Computed values

Compound  Symmetry  System  Functional  Result  measured
CsLuCdTe$_{3}$  Cmcm  -  r2SCAN+rVV10  enthalpy of formation -1.24 eV per atom  -
Hf2ZnGa5  P4/mmm  -  PBE  cell volume per atom 17.0 Å3/atom  -
K2RuCl6  I4/mmm  -  r2SCAN+rVV10  density 2.91 g cm⁻³; signed distance to the hull of all other phases (positive above) -73 meV/atom; cohesive energy E$_{c}$ 3.37 eV per atom  K2RuCl6 (Fm-3m): density = 2.782 g/cm³
CsBaF$_{3}$  P6$_{3}$/mmc  -  r2SCAN  cell volume per atom 28.0 Å3/atom  -
chalcopyrite LiGaTe$_{2}$  -  start: r²SCAN  G₀W₀@r2SCAN  minimum direct G0W0 band gap (r2SCAN starting point) 3.04 eV; difference between the direct and fundamental band gaps (G0W0 from r2SCAN) 0.09 eV  band gap = 2.41 eV
Sc$_{2}$Pt$_{2}$In  Immm  -  r2SCAN  density 10.23 g cm⁻³; signed distance to the hull of all other phases (positive above) 77 meV/atom; cohesive energy E$_{c}$ 5.43 eV per atom; total density of states (TDOS) at E$_{F}$ 0.46 per eV per atom  -
ThPtSi  I41md  -  r2SCAN  density 11.80 g cm⁻³; signed distance to the hull of all other phases (positive above) -59 meV/atom; cohesive energy E$_{c}$ 6.69 eV per atom; total density of states (TDOS) at E$_{F}$ 0.71 per eV per atom  -
Dy$_{4}$MgBi$_{5}$  R$\bar{3}$m  -  r2SCAN  cell volume per atom 31.1 Å3/atom  -
Cr$_{5}$F$_{13}$  C2/m  -  HSE06  calculated lowest direct bandgap 3.15 eV; density 3.53 g cm⁻³  -
Sr$_{2}$MgMn$_{2}$Bi$_{2}$O$_{2}$  I4/mmm  double counting: following, kelvin: 600  PBEsol+DMFT at 600 K, paramagnetic  calculated energy gap of the paramagnetic state from dynamical mean-field theory 0.6 eV; largest long-lived local moment along one axis in paramagnetic DMFT 4.7 μ_B; maximum DMFT instantaneous local moment √⟨m_z²⟩ 4.70 μ_B  -
LaAc3Fe4O12  R32  -  r2SCAN linear response, mean field  mean-field Néel temperature T_N from linear-response theory 954 K  -
Y$_{3}$CBr$_{3}$  R$\bar{3}$  -  r2SCAN+rVV10  enthalpy of formation -1.52 eV per atom  -